cubic barium aluminum tantalate (space group #225), started as R-3 by MACE-MPA-0 (machine-learned potential) => Hill shear modulus 93.41 GPa, Young's modulus (Voigt–Reuss–Hill average) 234.6 GPa, elastic stiffness c11 240.8 GPa, elastic stiffness c12 119.7 GPa, elastic stiffness c44 125.0 GPa, relative total energy (Fm-3m phase taken as zero) 0.00 meV atom⁻¹
monoclinic SnGe2Si3N8 (space group #5), -0.8% biaxial strain in the (001) plane by PET-OMat-S (machine-learned potential) => strain energy per atom 1.801 meV atom⁻¹, avg. in-plane stress (+ = tension) -3.350 GPa
InZr2C MAX phase, +3% biaxial strain in the (0001) plane by r²SCAN => a-axis lattice constant 3.465 Å, cell parameter along the c axis 14.81 Å, density ρ 6.674 g/cm^3, mean NN distance 2.553 Å, min. Zr–1NN distance 2.340 Å, distance from zirconium to the furthest atom in its first coordination sphere 2.340 Å; vs experimental value: unstrained InZr2C (MAX phase, P63/mmc): a = 3.34, c = 14.91 Å; unstrained InZr2C (P63/mmc): density 7.1 g/cm³
zirconium diselenide, two-dimensional structure by HSE06 => computed direct band gap 1.917 eV
cubic thallium chloride (space group #225), +0.75% shear strain between [110] and [001] by PBE => computed energy gap 2.53 eV; vs experimental value: unstrained TlCl (Pm-3m): band gap 3.22 eV (indirect)
ordered WS1.5Se0.5, two-dimensional structure, +4% uniaxial strain along a shortest lattice vector by PBE => strain energy per atom 17.26 meV atom⁻¹, in-plane uniaxial stress (+ tensile, − compressive) 4.499 N/m
GST124, two-dimensional structure by MACE-MPA-0 (machine-learned potential) (remark: without LO-TO splitting) => top zone-centre optical mode 192 cm^-1
orthorhombic ZrSi3O8 (space group #42), +3% biaxial strain in the (100) plane by r²SCAN => distance from silicon to the furthest atom in its first coordination sphere 1.631 Å, strain component in the direction normal to (100) -2.949 %
hexagonal MoVS2Se2 (space group #187), +2.4% biaxial strain in the (0001) plane by PBE => DOS near EF (about ±0.2 eV) 0.147 states/eV per atom, electron spin polarization in an energy window around EF -32.76 %, maximum site-projected spin moment 1.245 μ_B
cubic ordered Mg0.25Cd0.75O (space group #215) by MACE-MPA-0 (machine-learned potential) => volume per atom 15.7 A^3/atom
δ-InNi by PBE => computed energy gap 0.00 eV
monoclinic cadmium metastannate (space group #12) by AM05 (remark: doubtful: it includes the strain energy of another functional's geometry) => heat of formation -1.32 eV per atom
tetragonal Cu2NiCo (space group #99), -2.4% biaxial strain in the (001) plane by LDA => DOS near EF (about ±0.2 eV) 0.769 states/eV per atom, mean Fermi velocity ⟨vF⟩ 3.396 10⁵ m/s, electron spin polarization in an energy window around EF -42.86 %, maximum site-projected spin moment 1.388 μ_B, strain energy per atom 9.829 meV atom⁻¹, avg. in-plane stress (+ = tension) -6.499 GPa
tetragonal In4CuAg (space group #97) by MACE-MPA-0 (machine-learned potential) (remark: without LO-TO splitting) => top zone-centre optical mode 160 cm^-1
trigonal Ce2NAs (space group #156) by PBE => maximum site-projected spin moment 0.764 μ_B
trigonal Bi3AlIn2 (space group #156), on the lattice of In2AlSb3 by MACE-MPA-0 (machine-learned potential) => elastic stiffness c44 6.70 GPa, Voigt-Reuss-Hill Poisson ratio ν_VRH 0.433, polycrystalline longitudinal sound velocity 3.121 km s⁻¹, polycrystalline shear wave velocity 1.072 km s⁻¹, Debye temperature ΘD from the average sound velocity 112.1 K
orthorhombic Co2MgO3 (space group #71) by PBE+U => maximum site-projected spin moment 2.640 μ_B
orthorhombic NbVO4 (space group #65) by PET-OMat-S (machine-learned potential) => relative total energy (P21/c phase taken as zero) 14.71 meV atom⁻¹
beta-GaS (space group P63/mmc) by PBE+D3(BJ) => density ρ 3.918 g/cm^3, mean NN distance 2.342 Å, a-axis lattice constant 3.592 Å, cell parameter along the c axis 15.44 Å, mean distance between the sulfur site and the 3 closest atoms 2.342 Å; vs experimental value: density 3.86 g/cm³ (298 K), a = 3.585 Å (GaS type)
tetragonal strontium lanthanum gallate (space group #107), +2% uniaxial strain along [110], other dimensions held by PBEsol => static relative permittivity 38.4; vs experimental value: unstrained SrLaGaO4 (tetragonal): static permittivity 22 (microwave frequencies)
ZrHfS2Se2, two-dimensional structure by PBE => IP 5.80 eV
orthorhombic platinum digermanide (space group #58) by WC => DOS near EF (about ±0.2 eV) 0.369 states/eV per atom
trigonal lithium thiogallate (space group #164) by HSE06 => computed direct band gap 2.976 eV; vs experimental value: LiGaS2 (orthorhombic Pna21): band gap 4.15 eV (single crystal, optical absorption)
ErCoMnSi2 (space group I-4m2) by PBEsol (remark: not the ground state) => density ρ 7.670 g/cm^3, mean NN distance 2.427 Å, a-axis lattice constant 3.864 Å, cell parameter along the c axis 9.780 Å, mean distance between the erbium site and the 18 closest atoms 3.123 Å